DFT results

DFT-r2SCAN predicts that ordered Ge<sub>0.3125</sub>Si<sub>0.6875</sub> (Pm, monoclinic) (+1% biaxial strain in the (010) plane) has a strain-induced change in total energy of 2.727 meV per atom and a mean biaxial stress (tension positive) of 2.103 GPa.
PET-MAD-S 1.6 (machine-learned potential) gives a sheet of WSSe (remark: without LO-TO splitting) an ω<sub>max</sub>(Γ) of 405 cm-1.
DFT (LDA) gives LiSbSe2 (Cm) (+3% biaxial strain in the (001) plane) a strain-induced change in total energy of 12.98 meV per atom and a mean biaxial stress (tension positive) of 2.886 GPa.
DFT-PBEsol predicts that WHf<sub>4</sub>C<sub>5</sub> (R-3m, rhombohedral) (+2.4% uniaxial strain along [0001]) has an average lateral strain of -0.537 %.
DFT-PBE predicts that ordered PbZr<sub>0.5</sub>Ti<sub>0.5</sub>O<sub>3</sub> (P4/mmm, tetragonal) has a V/N of 14 A^3/atom.
PBE0@PBE gives cubic AlLaO<sub>3</sub> (+2.25% shear strain between [110] and [001]) a calculated min. direct gap of 5.908 eV. In the lab, unstrained AlLaO3 (R-3c) shows a band gap of 5.6 eV (single crystal, optical measurement).
HSE06@PBE gives ordered Ga<sub>0.75</sub>Al<sub>0.25</sub>N (Pm, monoclinic) a calculated min. direct gap of 3.469 eV. When Ga0.75Al0.25N (alloy, P63mc) is measured, the band gap is 3.95 eV (film, 106 nm, 300 K, spectroscopic ellipsometry).
PBE+D3 predicts that orthorhombic HgO has a harmonic average of the effective mass of holes over crystal directions of 1.298 m_0.
GFN1-xTB (tight binding) predicts that 4H-SiC (-3% biaxial strain in the (0001) plane) has a strain-induced change in total energy of 32.90 meV per atom and a mean biaxial stress (tension positive) of -16.25 GPa.
PBE+D3(BJ) gives NbInS<sub>2</sub>Se<sub>2</sub> (Pm, monoclinic) (+1.5% uniaxial strain along [001]) a V/N of 23 A^3/atom.
DFT-PBE gives ZrAlPbLaO<sub>6</sub> (F-43m, cubic) a harmonic average of the effective mass of holes over crystal directions of 0.907 m_0.
DFT-PBEsol predicts that ordered Hf<sub>0.25</sub>Zr<sub>0.375</sub>Ti<sub>0.375</sub>Si (Pmm2, orthorhombic) (at 12 GPa) has a V/N of 15 A^3/atom.